With r²SCAN-L, we obtain for Al3PAs2 (P3m1) an effective mass of electrons of 0.34 m0.
With r2SCAN, we obtain for trigonal Li<sub>2</sub>PbF<sub>6</sub> (P-31m, #162) a volume of 11.2 Å3/atom.
With evGW0@PBEsol, we obtain for clinopyroxene MgGeO3 (C2/c) a theoretical electronic band gap of 5.45 eV. In experiments on MgGeO3 (Pbca), the optical gap is 5.68 eV (polycrystal, 295 K, diffuse reflectance).
With LMBJ, we obtain for CsKH2 (R3m) a directional harmonic mean hole mass ⟨1/m<sub>h</sub>*⟩⁻¹ of 1.570 m0.
With MACE-MPA-0 (machine-learned potential), we obtain for trigonal HfTa<sub>3</sub>C<sub>2</sub>N<sub>2</sub> (P3m1, #156) a wavenumber of the lowest-lying optical phonon at the Brillouin zone centre (negative if imaginary) of 55.55 cm⁻¹.
Calculations on tetragonal ZrRu<sub>4</sub>Ga<sub>3</sub> (P4/mmm, #123) with r²SCAN+rVV10 yield a volume of 14.3 Å3/atom.
With PBEsol, we obtain for Cr2MoVN4 (P3m1) (+1.6% biaxial strain in the (0001) plane) a volume of 8.7 Å3/atom.
With r²SCAN+rVV10, we obtain for hexagonal AuCu<sub>6</sub>Si (P-6m2, #187) (remark: doubtful: it includes the strain energy of another functional's geometry) an enthalpy of formation of -0.03 eV per atom.
Calculations on Sr2Mg3Ga (R-3m) with PBEsol yield a volume of 27.8 Å3/atom.
With r2SCAN, we obtain for monoclinic HfZr<sub>2</sub>N (C2, #5) (-1% [100] uniaxial strain) a theoretical electronic band gap of 0.00 eV.
Calculations on tetragonal CaCdMgSi<sub>2</sub> (I-4m2, #119) with r2SCAN yield a wavenumber of the lowest-lying optical phonon at the Brillouin zone centre (negative if imaginary) of 79.35 cm⁻¹.
With HSE06, we obtain for tetragonal YAg<sub>3</sub>P (P4mm, #99) (lattice parameters set to YPt<sub>3</sub>P values) a theoretical electronic band gap of 0.00 eV.
With PET-MAD-S 1.6 (machine-learned potential), we obtain for Ca2CN2BrI (Cm) a volume of 23.2 Å3/atom.
With vdW-DF3-opt2, we obtain for SnGeTe3 (P-31m) a DOS within ~0.4 eV of E<sub>F</sub> of 0.358 states/eV per atom.
Calculations on orthorhombic ordered Al<sub>2</sub>S<sub>2</sub>Te<sub>0.5</sub>Se<sub>0.5</sub> (Imm2, #44) with r2SCAN yield a mean nearest-neighbour (NN) distance of tellurium for a coordination number of 2 of 2.558 Å.
With PET-OMAD-S (machine-learned potential), we obtain for monoclinic ordered Ga<sub>0.25</sub>Al<sub>0.75</sub>P<sub>0.75</sub>As<sub>0.25</sub> (Pm, #6) a volume of 21.0 Å3/atom.
Calculations on rhombohedral ZnMn<sub>3</sub>Te<sub>4</sub> (R3m, #160) with r2SCAN (remark: not the ground state) yield a magnetic moment of 1.88 μB per atom.
With r²SCAN+D3(BJ), we obtain for monoclinic ordered Hf<sub>0.5</sub>Ti<sub>0.5</sub>Se<sub>2</sub> (P2/m, #10) (+2% biaxial strain parallel to (100), zero out-of-plane strain) a strain energy per atom of 8.398 meV/atom and a mean in-plane stress σ<sub>∥</sub> (positive = tensile) of 2.782 GPa.
With PET-MAD-S 1.6 (machine-learned potential), we obtain for tetragonal Cu<sub>2</sub>VTe<sub>4</sub> (P-42m, #111) (remark: doubtful: it includes the strain energy of another functional's geometry) an enthalpy of formation of -0.24 eV per atom.
With PBEsol, we obtain for Mg2CdZnS4 (P-4m2) a VRH shear modulus G of 20.44 GPa, an E<sub>VRH</sub> of 55.34 GPa, a c<sub>11</sub> of 98.29 GPa, a c<sub>12</sub> of 35.43 GPa and a c<sub>13</sub> of 55.11 GPa.
With HSE06, we obtain for wurtzite InSb (P6<sub>3</sub>mc, #186) a theoretical lowest direct band-gap energy E<sub>dir</sub> of 0.341 eV. When InSb (sphalerite, F-43m) is measured, the band gap is 0.17 eV (300 K, direct).
With PBEsol, we obtain for NiAs-type NbS (P6<sub>3</sub>/mmc, #194) (under biaxial strain of -1.5% in the (10-10) plane) a DOS within ~0.2 eV of E<sub>F</sub> of 0.614 states/eV per atom, a mean Fermi velocity ⟨v<sub>F</sub>⟩ of 5.424 10⁵ m/s, a strain energy per atom of 6.025 meV/atom and a mean in-plane stress σ<sub>∥</sub> (positive = tensile) of -4.721 GPa.
With r²SCAN+D3(BJ), we obtain for monoclinic BiRhI<sub>6</sub> (C2, #5) a volume of 38.8 Å3/atom.
Calculations on Li2H4O2BrI (Pmm2) (-0.5% uniaxial strain along [001]) with PBEsol yield a theoretical electronic band gap of 3.91 eV.